DFT results

According to PET-OMat-S+D3(BJ) (machine-learned potential), Zn3HgSe4 [Pm] (remark: without LO-TO splitting) has a highest zone-center phonon frequency of 227 cm⁻¹.
At the PET-OMAD-S (machine-learned potential) level, HgMg6Te7 [R3m] (remark: without LO-TO splitting) shows a highest zone-center phonon frequency of 267 cm⁻¹.
According to PBE, ordered TiSi0.5Ge0.5 [C2/m] (+1% biaxial strain in the (001) plane) (remark: without LO-TO splitting) has a highest zone-center phonon frequency of 328 cm⁻¹.
According to PBEsol, SnRbF3 [Pm-3m] (on the lattice of CsSnF3) (remark: without LO-TO splitting) has a highest zone-center phonon frequency of 113 cm⁻¹.
At the AM05 level, wurtzite aluminium arsenide (-1% biaxial strain in the (10-10) plane) (remark: without LO-TO splitting) shows a highest zone-center phonon frequency of 365 cm⁻¹. As measured, unstrained AlAs (zinc blende, F-43m) has a highest zone-centre phonon of 363 cm⁻¹ (Raman).
According to PET-OMat-S (machine-learned potential), AlGaInN3 [Cm] (remark: without LO-TO splitting) has a highest zone-center phonon frequency of 750 cm⁻¹.
According to MACE-MPA-0 (machine-learned potential), W3VGe4Si4 [Imm2] (remark: without LO-TO splitting) has a highest zone-center phonon frequency of 309 cm⁻¹.
According to PET-OMat-S (machine-learned potential), AlGaAsSb [R3m] (remark: without LO-TO splitting) has a highest zone-center phonon frequency of 313 cm⁻¹.
According to PBEsol, magnesium germanium nitride (MgGeN2) [R-3m] (remark: without LO-TO splitting) has a highest zone-center phonon frequency of 670 cm⁻¹.
At the SevenNet-0+D3(BJ) (machine-learned potential) level, In8TeS3Se4 [P3m1] (remark: without LO-TO splitting) shows a highest zone-center phonon frequency of 273 cm⁻¹.
At the MEAM (force field) level, L12 MnNi3 (remark: without LO-TO splitting) shows a highest zone-center phonon frequency of 318 cm⁻¹.
At the CHGNet 0.3.0 (machine-learned potential) level, half-Heusler BiNiMg [F-43m] (at 1 GPa) (remark: without LO-TO splitting) shows a highest zone-center phonon frequency of 157 cm⁻¹.
According to Stillinger-Weber (force field), ordered Cd0.2Zn0.8S [R3m] (remark: without LO-TO splitting) has a highest zone-center phonon frequency of 463 cm⁻¹.
According to MACE-MPA-0 (machine-learned potential), Al3LuO6 [R3] (on the lattice of GaAl3O6) (remark: without LO-TO splitting) has a highest zone-center phonon frequency of 809 cm⁻¹.
According to LDA, rock salt NaCl [Fm-3m] (remark: without LO-TO splitting) has a highest zone-center phonon frequency of 190 cm⁻¹. When NaCl (Fm-3m) is measured, the highest zone-centre phonon is 164 cm⁻¹ (film, far-infrared transmission).
According to MACE-MPA-0 (machine-learned potential), CaSeS [Cc] (remark: without LO-TO splitting) has a highest zone-center phonon frequency of 275 cm⁻¹.
According to PET-OMat-S (machine-learned potential), RbCaF3 [Pm-3m] (remark: without LO-TO splitting) has a highest zone-center phonon frequency of 376 cm⁻¹.
According to MACE-MPA-0 (machine-learned potential), Sn2Fe3Mn3 [P-6m2] (remark: without LO-TO splitting) has a highest zone-center phonon frequency of 209 cm⁻¹.
According to PBE, ordered Ga0.2Al0.8As [Imm2] (remark: without LO-TO splitting) has a highest zone-center phonon frequency of 356 cm⁻¹.
According to LDA, WZ indium monoarsenide (remark: without LO-TO splitting) has a highest zone-center phonon frequency of 218 cm⁻¹. Measurements on InAs (P63mc) find a highest zone-centre phonon of 217.2 cm⁻¹ (nanostructure, 78 K, Raman scattering).
According to PBEsol+D3(BJ), tin(II) oxide (SnO) [Pmn21] (+0.5% uniaxial strain along [001]) (remark: doubtful: it relaxed to a cell whose proportions differ from the given one's by over 8%; without LO-TO splitting) has a highest zone-center phonon frequency of 458 cm⁻¹.
According to PBEsol, Li2AuSn [F-43m] (remark: without LO-TO splitting) has a highest zone-center phonon frequency of 350 cm⁻¹.
At the rigid-ion Morse (force field) level, ordered Mg0.5Zn0.5O [R-3m] (remark: without LO-TO splitting) shows a highest zone-center phonon frequency of 706 cm⁻¹.
At the LDA+U level, cubic perovskite potassium trifluoronickelate (remark: not the ground state; without LO-TO splitting) shows a highest zone-center phonon frequency of 493 cm⁻¹. Measurements on it find a highest zone-centre phonon of 458 cm⁻¹ (cubic perovskite, highest of three infrared-active f1u modes, infrared absorption).
At the MACE-MPA-0+D3(BJ) (machine-learned potential) level, HfSSe [P2/m] (+3% biaxial strain in the (100) plane, other dimensions held) (remark: without LO-TO splitting) shows a highest zone-center phonon frequency of 293 cm⁻¹.
According to PBE+D3(BJ), ordered Hf0.5Zr0.5S2 [P-3m1] (remark: without LO-TO splitting) has a highest zone-center phonon frequency of 346 cm⁻¹.
According to PET-OMAD-S (machine-learned potential), PbHgSSe [P3m1] (remark: without LO-TO splitting) has a highest zone-center phonon frequency of 240 cm⁻¹.
According to PET-OMat-S (machine-learned potential), magnesium monosulfide (MgS) [F-43m] (remark: without LO-TO splitting) has a highest zone-center phonon frequency of 322 cm⁻¹. Experiment gives MgS (Fm-3m) a highest zone-centre phonon of 240 cm⁻¹ (infrared spectroscopy).
At the PET-OMat-S (machine-learned potential) level, NbCr2TiO8 [Cmmm] (remark: without LO-TO splitting) shows a highest zone-center phonon frequency of 755 cm⁻¹.
According to PET-OMat-S (machine-learned potential), HfZrN [Cmmm] (-2% uniaxial strain along [010]) (remark: without LO-TO splitting) has a highest zone-center phonon frequency of 519 cm⁻¹.
According to optB88-vdW, NiAs-type MoN [P63/mmc] (remark: without LO-TO splitting) has a highest zone-center phonon frequency of 608 cm⁻¹.
According to rigid-ion Morse (force field), dicopper oxide (Cu2O) [Pn-3m] (remark: without LO-TO splitting) has a highest zone-center phonon frequency of 706 cm⁻¹. As measured, Cu2O (Pn-3m) has a highest zone-centre phonon of 605 cm⁻¹ (cuprite, single crystal, infrared reflectance with Kramers-Kronig transformation).